With DD-r2SCANH with spin-orbit coupling, we obtain for Sr2(HSO4)2(SO4) in C2/c a calculated VBM–CBM gap of 10.34 eV.
Calculations on ZrSiP2N6 in No. 15 with DD-r2SCANH with spin-orbit coupling yield a calculated VBM–CBM gap of 4.23 eV.
Calculations on AuPClF3 in P21/m with r2SCAN+rVV10 yield a calculated VBM–CBM gap of 3.47 eV.
Calculations on zinc-blende beryllium telluride with HSE06 with spin-orbit coupling yield a calculated VBM–CBM gap of 2.35 eV. In the lab, it shows a band gap of 2.8 eV (zinc blende, 300 K, indirect, optical reflection).
With PBE, we obtain for AlWO4 in C2/m a calculated VBM–CBM gap of 1.10 eV.
With HSE06, we obtain for BaSrTiO4 in No. 63 a calculated VBM–CBM gap of 5.26 eV.
With r2SCAN+D3, we obtain for BiTeCl in P63mc a calculated VBM–CBM gap of 1.53 eV. Experimentally, it has a band gap of 0.7 eV (polar hexagonal layered, optical spectroscopy).
Calculations on Cs2LiCoCl6 in No. 58 with HSE06 yield a calculated VBM–CBM gap of 3.49 eV.
Calculations on LaMoO4Br in No. 7 with r2SCAN yield a calculated VBM–CBM gap of 2.35 eV.
Calculations on K2F5 in C2/m with r2SCAN+rVV10 yield a calculated VBM–CBM gap of 2.32 eV.
Calculations on Ba2AuInO6 in No. 225 with HSE06 yield a calculated VBM–CBM gap of 1.27 eV.
Calculations on NiPdGe2 in Pmn21 with r2SCAN yield a calculated VBM–CBM gap of 0.00 eV.
With r2SCAN, we obtain for Li3CoH6 in Fm-3m (no spin) a calculated VBM–CBM gap of 2.83 eV.
With r2SCAN+rVV10, we obtain for Y2Ni2BeGe2 in I4/mmm a calculated VBM–CBM gap of 0.00 eV.
With r2SCAN, we obtain for LiEu2Si3 in C2/m a calculated VBM–CBM gap of 0.00 eV.
With HSE06, we obtain for K2SnF6 in P21/c a calculated VBM–CBM gap of 7.94 eV.
With r2SCAN, we obtain for ordered Cs0.5Rb0.5I in No. 166 a calculated VBM–CBM gap of 4.44 eV.
With r2SCAN+D4, we obtain for NH3S4Cl2 in P-1 a calculated VBM–CBM gap of 2.20 eV.
Calculations on Cs2K4AsP in No. 123 with HSE06 yield a calculated VBM–CBM gap of 1.89 eV.
With PBE0, we obtain for barium metatantalate (BaTa2O6) in No. 162 a calculated VBM–CBM gap of 6.76 eV. Measurements on BaTa2O6 (orthorhombic) find a band gap of 4.1 eV.
With r2SCAN, we obtain for Pd2ZrGa in No. 225 a calculated VBM–CBM gap of 0.00 eV.
Calculations on NaAgF3 in No. 9 with HSE06 yield a calculated VBM–CBM gap of 2.54 eV.
Calculations on Ir2MnAl in No. 166 with r2SCAN yield a calculated VBM–CBM gap of 0.00 eV.
Calculations on CeIr2Al5 in No. 71 with r2SCAN yield a calculated VBM–CBM gap of 0.00 eV.
With r2SCAN, we obtain for Ra2SrUO6 in I4/m a calculated VBM–CBM gap of 2.53 eV.
With an optimally tuned hybrid with spin-orbit coupling, we obtain for NaCaSb in No. 216 a calculated VBM–CBM gap of 2.61 eV.
With HSE06, we obtain for ThSnI6 in P-31c a calculated VBM–CBM gap of 2.34 eV.
Calculations on Rb2PdAs2 in Cmcm with an optimally tuned hybrid with spin-orbit coupling yield a calculated VBM–CBM gap of 1.79 eV.
Calculations on anti-K2NiF4-type Ba4Bi2O with HSE06 yield a calculated VBM–CBM gap of 1.09 eV.
Calculations on tetragonal strontium titanate with HSE06 yield a calculated VBM–CBM gap of 3.41 eV. Experiment gives it a band gap of 3.25 eV (perovskite, single crystal, 8 K, time-gated photoluminescence).
Calculations on CaYAu2 in No. 225 with PBE yield a calculated VBM–CBM gap of 0.00 eV.
With HSE06, we obtain for CsSr3PtI5 in No. 47 a calculated VBM–CBM gap of 0.00 eV.